DFT results

| Compound | Space group | Method | Remark | Energy of formation [eV per atom] | measured |
|---|---|---|---|---|---|
| Pd$_3$AgAu$_2$O$_6$ | P2/m, #10 | r2SCAN | - | -0.3 | - |
| CaSc$_2$Au$_3$ | P4/mmm, #123 | HSE06 | doubtful: it includes the strain energy of another functional's geometry | -0.8 | - |
| In5P2As2Sb | R3m | PBEsol | - | -0.1 | - |
| HfGe$_2$N$_4$ | I$\bar{4}$2d, #122 | MS-PBEl | - | -0.4 | - |
| Cs$_3$Na$_3$P$_2$ | R$\bar{3}$m, #166 | BLYP | - | -0.4 | - |
| Sr$_2$SI$_2$ | P$\bar{3}$m1, #164 | r2SCAN+D3(BJ) | - | -2.3 | - |
| K$_2$V$_2$Br$_5$Cl | Amm2, #38 | r2SCAN+rVV10 | not the ground state | -1.8 | - |
| LaY$_4$Au | P4/mmm, #123 | HSE06 | doubtful: it relaxed to a cell whose proportions differ from the given one's by over 8% | -0.3 | - |
| K2Li4BiAs | Pmm2 | HSE06 | - | -0.6 | - |
| In$_4$P$_3$As | R3m, #160 | HSE06 | doubtful: it includes the strain energy of another functional's geometry | -0.3 | - |
| ZnIn4As4S | R3m | r2SCAN+D4+SOC | doubtful: it includes the strain energy of another functional's geometry | -0.4 | - |
| Zr8TaW | P-1 | PET-OMat-S (machine-learned potential) | - | 0.1 | - |
| In$_4$AsSb$_3$ | R3m, #160 | PET-OMAD-S (machine-learned potential) | - | -0.1 | - |
| MnP-type PtGe | Pnma, #62 | PET-MAD-S 1.6 (machine-learned potential) | - | -0.5 | formation enthalpy = -90.79 kJ/mol (direct synthesis calorimetry) |
| CdHfN2 | I-42d | MACE-MPA-0+D3(BJ) (machine-learned potential) | - | -0.9 | - |
| AgInSe2O8 | C2/m | BLYP | doubtful: it includes the strain energy of another functional's geometry | -0.3 | - |